DFT results

## tetragonal Sr$_2$ZnN$_2$ (I4/mmm, tetragonal), Y replacing Sr (YSr), 1 out of 10
PBEsol results
computed maximum gap around the Fermi energy: 0.730 eV
computed energy separation between the highest filled and lowest empty states: 0.000 eV

## rhombohedral AuAg (R$\bar{3}$m, rhombohedral), (11$\bar{2}$0) surface, thickness t = 8.6 Å
PBEsol results
average nearest-neighbor distance: 2.793 Å
distance between the top and bottom atomic planes of the slab: 7.135 Å
closest atom–atom distance: 2.767 Å

## monoclinic ordered InP$_{0.6}$As$_{0.4}$ (Cm, monoclinic)
r2SCAN results
a: 14.04 Å
lattice parameter b: 4.234 Å
unit-cell parameter c: 10.37 Å

## monoclinic ordered Si$_{0.5}$Ge$_{0.5}$ (Pm, monoclinic)
r2SCAN results
remark: doubtful: it includes the strain energy of another functional's geometry
formation energy from the elements: 0.03 eV per atom

## monoclinic AgCuS$_2$ (P2$_1$/c, monoclinic)
PBE results
computed bandgap energy: 0.00 eV

## orthorhombic TiGeSi (F222, orthorhombic)
r2SCAN results
density of states N(E) averaged over approximately E$_F$ ± 0.4 eV: 0.353 states/eV per atom

## pyrochlore La$_2$Ti$_2$O$_7$ (Fd$\bar{3}$m, cubic), Sr replacing La (SrLa), 1 out of 8
PBE results
ΔE$_{sub}$: 3.37 eV

## SnPtS4 (C2/m)
PBE+D3(BJ) results
conduction-band effective mass: 0.40 m₀

## rhombohedral BiSbSe$_2$Te (R3m, rhombohedral), 2D form, 1-layer slab
LDA results
computed bandgap energy: 0.81 eV
measured: bulk BiSbSe2Te (alloy, R-3m): band gap = 0.26 eV (5 K, onset of infrared transmittance)

## monoclinic Cr$_3$Fe$_2$ (C2/m, monoclinic)
PET-OMat-S (machine-learned potential) results
mean atomic volume: 11.4 Å3/atom

## trigonal ordered CdSe$_{0.5}$Te$_{0.5}$ (P3m1, trigonal)
HSE06+D3(BJ) results
computed bandgap energy: 1.23 eV

## WMoO6 (P4mm), Nb substituting for W, 1 in 4
HSE06 results
computed maximum gap around the Fermi energy: 0.889 eV
computed energy separation between the highest filled and lowest empty states: 0.000 eV
total spin moment m$_s$ of the cell: 1 μB
maximum atom-resolved spin moment: 0.100 μB

## tetragonal LiSr$_2$CoN$_2$ (P4$_2$/mnm, tetragonal), neutral Li-on-Co antisite (LiCo), supercell size: 24 atoms, reference: pure elements
LDA results
remark: doubtful: it includes the strain energy of another functional's geometry
E$_f$: -0.27 eV

## monoclinic Cs$_4$PdNiSb$_4$ (C2/m, monoclinic), (010) surface, thickness t = 11.3 Å
SevenNet-0 (machine-learned potential) results
remark: doubtful: the cells may differ in a second way, such as a distortion that only some of them made, so their differences needn't come from the stated change
γ$_{surf}$: 0.06 J/m^2

## rhombohedral InAl$_2$GaO$_6$ (R3, rhombohedral)
PBEsol+D3(BJ) results
remark: doubtful: it includes the strain energy of another functional's geometry
E$_{mix}$ (ref. InAl$_3$O$_6$ and InGa$_3$O$_6$, both R3): 15.53 meV atom⁻¹

## AlBN2 (Cm)
rev-vdW-DF2 results
computed maximum gap around the Fermi energy: 1.672 eV
computed energy separation between the highest filled and lowest empty states: 1.672 eV

## trigonal SnGe$_2$SeTe$_2$ (P3m1, trigonal)
PBE results
formation energy from the elements: -0.20 eV per atom

## anticotunnite Rb$_2$S, (010) surface, thickness t = 10.1 Å
SCAN results
remark: doubtful: it includes the strain energy of another functional's geometry
γ$_{surf}$: 0.28 J/m^2

## brookite TiO2 (Pbca), (010) surface, 13.8 Å film
LDA results
computed bandgap energy: 2.22 eV
measured: bulk TiO2 (brookite, Pbca): band gap = 3.2 eV

## trigonal Si$_3$C (P3m1, trigonal), neutral Si vacancy (VSi) (site 8 of 9), supercell of 36 atoms
PBE results
remark: doubtful: the result may have an error that comes from the set-up or the analysis
average nearest-neighbor outward relaxation at the defect site: 0.015 Å

## orthorhombic Zr$_2$HfTiO$_8$ (Immm, orthorhombic)
PBE results
formation energy from the elements: -3.32 eV per atom

## tetragonal MnFeNi$_2$ (I$\bar{4}$m2, tetragonal), (100) surface, thickness t = 3.5 Å
PBEsol results
remark: not the ground state
γ$_{surf}$: 2.47 J/m^2

## rocksalt CsCl, (001) surface, thickness t = 10.3 Å
HSE06 results
electron affinity (EA): 0.85 eV

## tetragonal LiCoAs (P4/nmm, tetragonal), neutral As-on-Co antisite (AsCo), supercell of 24 atoms
r2SCAN results
density of states N(E) averaged over approximately E$_F$ ± 0.4 eV: 0.537 states/eV per atom

## monoclinic YCI (C2/m, monoclinic), 2D form, 1-layer slab
rev-vdW-DF2 results
density of states N(E) averaged over approximately E$_F$ ± 0.2 eV: 0.300 states/eV per atom

## trigonal ZrSn$_3$Se$_8$ (P$\bar{3}$m1, trigonal)
r²SCAN+D3(BJ) results
a: 7.648 Å
unit-cell parameter c: 6.211 Å
density: 5.696 g/cm³
average nearest-neighbor distance: 2.707 Å
Se–neighbour distance averaged over the 3 closest atoms: 2.715 Å

## TaTiCN (P4/mmm), neutral C-on-N antisite, 32-atom cell
PBEsol results
density of states N(E) averaged over approximately E$_F$ ± 0.4 eV: 0.343 states/eV per atom

## tetragonal Ca$_4$BiAs (I4mm, tetragonal), Si replacing As (SiAs), 1 out of 5
MACE-MPA-0 (machine-learned potential) results
ΔE$_{sub}$: 1.44 eV

## ordered Mo$_{0.5}$W$_{0.5}$S$_2$, neutral S-on-W antisite (SW) in a sheet, supercell of 36 atoms
PBEsol results
vertical distance between the top and bottom atoms: 3.146 Å
average nearest-neighbor outward relaxation at the defect site: 0.047 Å
largest displacement of a host atom: 0.096 Å

## trigonal CdZnSSe (P3m1, trigonal), neutral H interstitial ($\mathrm{H_{i}}$), supercell of 36 atoms
PBE results
largest displacement of a host atom: 1.407 Å

## trigonal ordered W$_{0.5}$Mo$_{0.5}$N (P3m1, trigonal)
PBEsol results
density of states N(E) averaged over approximately E$_F$ ± 0.4 eV: 0.662 states/eV per atom

## monoclinic PdNiSi$_2$ (P2$_1$, monoclinic)
PBEsol results
closest atom–atom distance: 2.391 Å